DFT results

## IrSi in P63/mmc
PBEsol results
volume: 14.9 Å³/atom
measured: IrSi (Pnma): volume = 13.99 Å³/atom (diffraction)

## Cu2Pt in P-3m1
r2SCAN results
elastic Debye temperature: 321.6 K

## Sr2CuZn2Sb3 in P63/mmc, at 2 GPa
GAM results
volume: 27.4 Å³/atom

## V3MoC4 in P4/mmm
GFN1-xTB (tight binding) results
bulk modulus: 234 GPa